First-principles data

We ran r²SCAN on orthorhombic In5 N2 Sb3 (Imm2) (under 2 GPa pressure) and found that its cell length a is 3.377 Å, its length of lattice vector b is 24.41 Å, its lattice constant c is 5.549 Å, its D_calc is 7.025 g/cm³, its avg. NN distance rNN is 2.465 Å and its shortest center-to-vertex distance in the In coordination polyhedron is 2.114 Å. We ran r²SCAN on tetragonal ordered In0.5Al0.5Te (I4/mcm) and found that its cell length a is 8.616 Å, its lattice constant c is 6.749 Å, its D_calc is 5.264 g/cm³, its avg. NN distance rNN is 2.825 Å and its closest interatomic contact involving indium is 3.374 Å. We ran HSE06+D3 on rhombohedral At2 Cl1 La1 (R3m) ((0001) plane strained biaxially by +3%) and found that its cell length a is 5.010 Å, its lattice constant c is 22.77 Å, its D_calc is 5.983 g/cm³, its avg. NN distance rNN is 3.236 Å, its shortest center-to-vertex distance in the Cl coordination polyhedron is 2.892 Å and its longest Cl–neighbour distance in the first coordination sphere is 2.892 Å. We ran r²SCAN on Ag3Au3In2 (C2) (+2% biaxial strain in the (001) plane) and found that its cell length a is 6.113 Å, its length of lattice vector b is 16.74 Å, its lattice constant c is 5.811 Å, its D_calc is 12.79 g/cm³, its avg. NN distance rNN is 2.906 Å and its shortest center-to-vertex distance in the In coordination polyhedron is 2.906 Å. When CaTi2O4 (Cmcm) (+1% biaxial strain in the (001) plane) is calculated with r²SCAN, the cell length a is 3.111 Å, the length of lattice vector b is 9.824 Å, the lattice constant c is 9.974 Å, the D_calc is 4.353 g/cm³, the avg. NN distance rNN is 2.049 Å and the shortest center-to-vertex distance in the Ti coordination polyhedron is 1.963 Å. Measurements on CaTi2O4 (orthorhombic CaTi2O4 type (Bbmm), Cmcm) find a = 9.718, b = 9.96, c = 3.14 Å (Bbmm setting, single crystal X-ray diffraction, on the paper's own axes). We ran HSE06+D3 on trigonal S (P3_221) (uniaxial strain ε = +0.5% along [0001]) and found that its cell length a is 8.020 Å, its lattice constant c is 4.348 Å, its D_calc is 1.978 g/cm³, its avg. NN distance rNN is 2.043 Å, its shortest center-to-vertex distance in the S coordination polyhedron is 2.041 Å and its longest S–neighbour distance in the first coordination sphere is 2.046 Å. As measured, unstrained S (rhombic α, Fddd) has a density of 2.07 g/cm³ (293 K). When rhombohedral C8 Si4 Ta1 Ti3 (R3m) (under 6 GPa pressure) is calculated with r²SCAN, the cell length a is 3.157 Å, the lattice constant c is 64.03 Å, the D_calc is 4.802 g/cm³, the avg. NN distance rNN is 1.919 Å, the shortest center-to-vertex distance in the Si coordination polyhedron is 1.877 Å and the longest Si–neighbour distance in the first coordination sphere is 1.917 Å. We ran r²SCAN on SrCuTeO6 (P-31c) and found that its cell length a is 5.101 Å, its lattice constant c is 10.82 Å, its D_calc is 5.101 g/cm³, its avg. NN distance rNN is 1.990 Å, its shortest center-to-vertex distance in the Te coordination polyhedron is 1.920 Å and its longest Te–neighbour distance in the first coordination sphere is 1.920 Å. We ran r²SCAN on Ti3VO8 (C222) and found that its cell length a is 5.370 Å, its length of lattice vector b is 9.416 Å, its lattice constant c is 5.368 Å, its D_calc is 3.946 g/cm³, its avg. NN distance rNN is 1.925 Å and its shortest center-to-vertex distance in the O coordination polyhedron is 1.908 Å. We ran HSE on K2MnGeF6 (R-3) (+2% biaxial strain in the (0001) plane) and found that its cell length a is 6.231 Å, its lattice constant c is 14.43 Å, its D_calc is 3.284 g/cm³, its avg. NN distance rNN is 2.274 Å, its shortest center-to-vertex distance in the F coordination polyhedron is 2.134 Å and its longest F–neighbour distance in the first coordination sphere is 2.245 Å. We ran GGA-PBEsol on tetragonal Cd1 Co1 Mn1 Si1 (P4mm) and found that its cell length a is 2.745 Å, its lattice constant c is 6.864 Å, its D_calc is 8.169 g/cm³, its avg. NN distance rNN is 2.451 Å, its shortest center-to-vertex distance in the Co coordination polyhedron is 2.294 Å and its longest Co–neighbour distance in the first coordination sphere is 2.294 Å. When monoclinic ordered Zr0.5Ti0.5SeS (P2/m) is calculated with HSE06+D3, the cell length a is 6.108 Å, the length of lattice vector b is 3.598 Å, the lattice constant c is 6.223 Å, the D_calc is 4.386 g/cm³, the avg. NN distance rNN is 2.492 Å and the lattice parameter β (conventional cell) is 91.67 °.